Computed values

Calculations on W2IrCu [Fmmm] with vdW-DF-C09 yield a calculated band gap of 0.00 eV. With DFT-HSE06, we obtain for Mg2ZrO4 [Pbam, orthorhombic] a calculated band gap of 5.49 eV. Calculations on ScZr2MgN [P4/mmm] (+1.6% biaxial strain in the (001) plane) with HISS yield a density of states within about 0.2 eV of the Fermi level of 0.375 states/eV per atom, an energy relative to the unstrained cell of 8.570 meV/atom and a mean in-plane stress, positive in tension of 4.518 GPa. Calculations on Pt3Pd3Ag3CdIn2 [Cmm2, orthorhombic] with DFT-r2SCAN (remark: without LO-TO splitting) yield a highest zone-center phonon of 186 cm-1. Calculations on FrLi3S2 [P-3m1, trigonal] (+2% (10-10) biaxial strain, out-of-plane dimension fixed) with DFT-PBEsol yield a lowest optical phonon at the zone centre (negative if imaginary) of -54.86 cm⁻¹, a mean electronic relative permittivity of 2.995 and a long-wavelength refractive index (mean over directions) of 1.731. Calculations on CsAsS2 [R-3m, rhombohedral] with MACE-MPA-0 (machine-learned potential) yield a lowest optical phonon at the zone centre (negative if imaginary) of -99.08 cm⁻¹. Calculations on Cd2Mg3STe4 [R3m, rhombohedral] with DFT-r2SCAN (remark: without LO-TO splitting) yield a highest zone-center phonon of 287 cm-1. Calculations on perovskite LiNiH3 with DFT (LDA) yield a density of states within about 0.2 eV of the Fermi level of 0.133 states/eV per atom. Calculations on CdSiP2 [I-42d] (-0.5% biaxial strain in the (001) plane) with DFT-HSE06 yield a calculated band gap of 2.08 eV. Measurements on unstrained CdSiP2 (I-42d) find a band gap of 2.2 eV. Calculations on alpha-strontium metasilicate ((001) in-plane biaxial strain of +1.2%) with MACE-MPA-0 (machine-learned potential) yield a volume of 15.7 Å³/atom. In the lab, unstrained SrSiO3 (C2/c) shows a volume of 14.92 Å³/atom (293 K, diffraction). With vdW-DF, we obtain for TaAgCu4 [F-43m, cubic] a formation energy of 0.15 eV/atom. Calculations on Mn2As3P5 [P1] with DFT-r2SCAN yield a lowest optical phonon at the zone centre (negative if imaginary) of 132.6 cm⁻¹. Calculations on ZrTa2TiSi2 [Cm, monoclinic] with MACE-MPA-0 (machine-learned potential) yield a shear modulus (Hill average) of 91.67 GPa, a Young's modulus (Hill average) of 233.8 GPa, a Poisson's ratio (Hill average) of 0.275, a longitudinal speed of sound in a polycrystal of 5.671 km/s, a transverse speed of sound in a polycrystal of 3.158 km/s and an elastic Debye temperature of 409.0 K. With HSE06+BSE, we obtain for ScCl2Br [C2/m, monoclinic] a binding energy of the lowest direct exciton of 1.610 eV, an energy of the lowest bright exciton of 3.430 eV and a refractive index at 589 nm with excitons of 2.063. Calculations on Hg3Te2Cl2 [I2_13, cubic] with PBE0-1/3+SOC yield a calculated smallest direct gap of 3.981 eV. Measurements on Hg3Te2Cl2 (I213) find a smallest direct gap of 2.82 eV (295 K, absorption edge). Calculations on SrCaRu2Ge2 [P4mm, tetragonal] with DFT-HSE06 yield a density of states within about 0.2 eV of the Fermi level of 0.201 states/eV per atom. With DFT-PBEsol, we obtain for Zr2TiSn [P4/mmm, tetragonal] a lowest optical phonon at the zone centre (negative if imaginary) of 133.5 cm⁻¹. Calculations on RbBiSeTe [R3m] with DFT-PBEsol yield a volume of 34.5 Å³/atom. With HSE06+D3, we obtain for Bi2STeF2 [P3m1] a density of 7.064 g/cm³, a mean distance to the nearest neighbour of 2.616 Å, a lattice constant a of 4.083 Å, a lattice constant c of 10.03 Å and a mean distance from the F site to its 3 nearest neighbours of 2.496 Å. With HSE06+D3, we obtain for HfZrS3Se [Pm, monoclinic] (-2% [001] uniaxial strain) (remark: without LO-TO splitting) a highest zone-center phonon of 330 cm-1. With HSE06+D3(BJ), we obtain for Sn5SiAs6 [Cm, monoclinic] a volume of 25.1 Å³/atom. With DFT-PBEsol, we obtain for TiPdGe [P-62m] (remark: without LO-TO splitting) a highest zone-center phonon of 266 cm-1. Calculations on TiSn3S6Se2 [R-3m, rhombohedral] with PET-MAD-S 1.6 (machine-learned potential) yield a formation energy of -0.73 eV/atom. With DFT-PBEsol, we obtain for ZrAl2Si [Cmcm] an elastic Debye temperature of 535.5 K.